{"compound": "LiNbO3-type zinc metastannate", "method": "MACE-MPA-0 (machine-learned potential)", "atomic volume [A^3/atom]": 11.7}
{"compound": "CdHgS2", "space_group": "No. 115", "system": "-0.75% biaxial strain in the (001) plane", "method": "PBEsol", "atomic volume [A^3/atom]": 25.1}
{"compound": "Au2PdSn", "space_group": "No. 225", "method": "PBEsol", "atomic volume [A^3/atom]": 17.5}
{"compound": "Sc2AlInN4", "space_group": "No. 74", "system": "at 6 GPa", "method": "PBEsol", "unit-cell parameter a [angstrom]": 6.241, "unit-cell parameter b [angstrom]": 8.736, "lattice constant c [angstrom]": 6.216, "D_calc [g/cc]": 5.639, "average nearest-neighbor distance ⟨dNN⟩ [angstrom]": 2.150, "shortest center-to-vertex distance in the N coordination polyhedron [angstrom]": 2.109}
{"compound": "PdNi", "space_group": "No. 59", "system": "spins ferromagnetic", "method": "r2SCAN", "D(E) averaged from about 0.4 eV below to about 0.4 eV above EF [states/eV per atom]": 1.155, "spin polarization ratio near the Fermi energy [%]": -74.52, "largest local magnetic moment (spin contribution) [μ_B]": 0.947}
{"compound": "PbGeSi", "space_group": "No. 156", "method": "MACE-MPA-0 (machine-learned potential)", "remark": "without LO-TO splitting", "maximum zone-center phonon frequency (no LO-TO splitting) [cm-1]": 359}
{"compound": "MgTe2", "space_group": "R-3m", "method": "revPBE+D3(BJ)", "mean Fermi velocity ⟨vF⟩ [10⁵ m/s]": 3.558}
{"compound": "D022 VNi3", "system": "at 16 GPa", "method": "MEAM (force field)", "atomic volume [A^3/atom]": 11.2, "experiment": "VNi3 (I4/mmm) at ambient pressure: volume = 11.31 Å³/atom (diffraction)"}
{"compound": "GaAl2N3", "space_group": "Cm", "system": "Cm order with 44% unlike pairs", "method": "PBEsol", "atomic volume [A^3/atom]": 10.8}
{"compound": "Ga5Al3N8", "space_group": "No. 8", "method": "HSE06@PBE", "calculated direct gap Eg,dir [eV]": 3.990}
{"compound": "Ag6GeWS8", "space_group": "Pm", "method": "HSE06@PBE", "calculated direct gap Eg,dir [eV]": 2.105}
{"compound": "Cd2SnGeO6", "space_group": "R3", "system": "-0.5% biaxial strain in the (0001) plane", "method": "PET-MAD-S 1.6 (machine-learned potential)", "strain-induced change in total energy [meV/atom]": 0.705, "⟨σ∥⟩ (tension positive) [GPa]": -1.987}